With DFT (PBEsol), we obtain for SrN (space group C2/m) a mean atomic volume of 20.7 Å3/atom.
In the lab, ZrO2 (P21/c) shows a volume of 11.72 Å³/atom (diffraction). With PET-OMAD-S (machine-learned potential), we obtain for m-ZrO$_2$ a mean atomic volume of 11.6 Å3/atom.
With r2SCAN+D3(BJ)-ATM, we obtain for S5 Se3 Zr4 (space group Cm, monoclinic) a mean atomic volume of 24.0 Å3/atom.
Calculations on HgZnSe2 (space group I-42d) with r2SCAN meta-GGA yield a mean atomic volume of 25.8 Å3/atom.
When PtSn (P63/mmc) is measured, the volume is 19.91 Å³/atom (diffraction). With HSE06 hybrid DFT, we obtain for NiAs-type PtSn (space group P63/mmc) a mean atomic volume of 20.2 Å3/atom.
With vdW-DF2, we obtain for MgCd2SeSTe (space group Cm) (+2% biaxial strain in the (001) plane) a mean atomic volume of 32.1 Å3/atom.
With MS-PBEl, we obtain for Ga3 N1 P2 (space group Imm2, orthorhombic) (+0.8% equibiaxial strain in (001)) a mean atomic volume of 17.3 Å3/atom.
With r2SCAN+SOC, we obtain for TiTaMnNi intermetallic (space group F-43m, cubic) (+0.5% equibiaxial strain in (001)) a mean atomic volume of 13.7 Å3/atom.
Calculations on Cs3RbPd2Te4 (space group C2) with PET-OMAD-S+D3(BJ) (machine-learned potential) yield a mean atomic volume of 33.9 Å3/atom.
Calculations on Mg$_2$Zn$_3$Al intermetallic (space group R-3m, rhombohedral) (+1.6% equibiaxial strain in (0001)) with HSE06 hybrid DFT yield a mean atomic volume of 17.4 Å3/atom.
Calculations on YHSe2 (space group Pmn21) with MACE-MPA-0+D3(BJ) (machine-learned potential) yield a mean atomic volume of 23.6 Å3/atom.
Experimentally, Sc3As2 (Pnma) has a volume of 20.49 Å³/atom (diffraction). With HISS, we obtain for scandium arsenide (Sc$_3$As$_2$) (space group R-3m, rhombohedral) a mean atomic volume of 22.8 Å3/atom.
With vdW-DF3-opt1, we obtain for CaLaRuCu intermetallic (space group Amm2, orthorhombic) a mean atomic volume of 22.4 Å3/atom.
Calculations on Al2S2Se (space group Imm2) with DFT-LDA yield a mean atomic volume of 21.4 Å3/atom.
With r2SCAN meta-GGA, we obtain for Cu$_5$In intermetallic (space group C2/m, monoclinic) (+1.5% equibiaxial strain in (001)) a mean atomic volume of 13.3 Å3/atom.
Calculations on hafnium iridium silicide (Hf$_2$IrSi$_2$) (space group Immm, orthorhombic) with HSE06 hybrid DFT yield a mean atomic volume of 16.2 Å3/atom.